First-principles data

When La4MgIn3 [R-3m, No. 166] is calculated with PET-OMat-S (machine-learned potential), the enthalpy of formation is -0.4 eV/atom.

When Au2In [Pnma] (on the lattice of Pd2In) is calculated with DFT-r2SCAN, the average DOS within approximately ±0.4 eV of the Fermi level is 0.244 states/eV per atom.

We ran DFT (LDA) on Ca2NiO3Br [P4/nmm] (remark: doubtful: it includes the strain energy of another functional's geometry) and found that its enthalpy of formation is -2.3 eV/atom.

When B19 TiPd [Pmma, No. 51] is calculated with MACE-MPA-0 (machine-learned potential), the mean atomic volume is 16 Å3/atom. When TiPd (Pm-3m) is measured, the volume is 16.08 Å³/atom (diffraction).